Computed values

Measurements on FeCl2·2H2O (C2/m) find a saturation moment per atom of 0.4722 μB (in a saturating field, 4 K, static-field magnetization). According to r2SCAN+U+rVV10, FeCl2·2H2O (C2/m) has a net moment of 0.00 μB/atom.

According to r2SCAN+U, Al3CrO6 (Pc) has a net moment of 0.00 μB/atom.

According to r2SCAN+rVV10, 6R-tantalum disulfide (R3m) has a net moment of 0.08 μB/atom.

At the r²SCAN level, europium hydride bromide (EuHBr) (P4/nmm) shows a net moment of 2.33 μB/atom.

According to r²SCAN, AgCr4SnSe8 (F-43m) has a net moment of 0.85 μB/atom.

According to r2SCAN+U, CsCoF3 (C2/m) has a net moment of 0.00 μB/atom.

At the r²SCAN level, AgCr2Se4 (Fd-3m) shows a net moment of 0.77 μB/atom.

At the r2SCAN+U+rVV10 level, RbTiBr3 (P-1) shows a net moment of 0.00 μB/atom.

At the r²SCAN level, L10 MnPd shows a net moment of 0.00 μB/atom.

At the r2SCAN+U level, Sr2CoSbO6 (C2/m) shows a net moment of 0.00 μB/atom.

According to r2SCAN+U, NiMoF6 (R-3) has a net moment of 0.00 μB/atom.

According to r2SCAN+U, Ag3CrF8 (C222) has a net moment of 0.00 μB/atom.

According to r²SCAN, KGd2CuS4 (Cmcm) has a net moment of 0.00 μB/atom.

At the r2SCAN+U level, AgMo3O6(PO4)2 (P21/m) shows a net moment of 0.05 μB/atom.

At the r²SCAN level, BaFe2Se4 (I4/m) shows a net moment of 0.00 μB/atom.

According to r2SCAN+U, SrMgCoF6 (P-31c) has a net moment of 0.33 μB/atom.

At the r2SCAN+U level, Sr3FeTiO7 (I4mm) shows a net moment of 0.33 μB/atom.

At the r²SCAN level, EuCrO4 (I41/amd) shows a net moment of 1.17 μB/atom.

According to r2SCAN+U+rVV10, cesium manganese bromide (CsMnBr3) (P63/mmc) has a net moment of 0.00 μB/atom.

In experiments on UAsSe (P4/nmm), the saturation moment per atom is 0.43 μB (4.2 K, spontaneous moment from easy-axis magnetisation). At the r²SCAN level, UAsSe (P4/nmm) shows a net moment of 0.89 μB/atom.

At the r²SCAN level, olivine Mn2GeS4 shows a net moment of 0.00 μB/atom.

As measured, Sr2FeMoO6 (perovskite, Fe/Mo ordered) has a saturation moment per atom of 0.4 μB (approximate, low temperature, extrapolated to full Fe/Mo order, neutron powder diffraction). At the r2SCAN+U level, strontium ferromolybdate (Sr2FeMoO6) (C2/m) shows a net moment of 0.40 μB/atom.

At the r2SCAN+U level, Mg2V3O8 (P63mc) shows a net moment of 0.23 μB/atom.

At the r2SCAN+U level, AgFeP2O7 (P21/c) shows a net moment of 0.00 μB/atom.

According to r²SCAN, Co3Ga2Ge (Cmmm) has a net moment of 0.32 μB/atom.

According to r²SCAN, NaNpO2(CO3) (Pmn21) has a net moment of 0.25 μB/atom.

At the r2SCAN+U level, CaV4O6 (P21/m) shows a net moment of 0.00 μB/atom.

At the r²SCAN level, Sr2NiN2 (I4/mmm) shows a net moment of 0.00 μB/atom.

At the r2SCAN+U level, V2SiO4 (Fd-3m) shows a net moment of 0.00 μB/atom.

According to r2SCAN+U, γ-nickel orthosilicate has a net moment of 0.00 μB/atom.

At the r²SCAN level, NaCa3RuO6 (R-3c) shows a net moment of 0.00 μB/atom.

According to r2SCAN+rVV10, CsAgUSe3 (Cmcm) has a net moment of 0.33 μB/atom.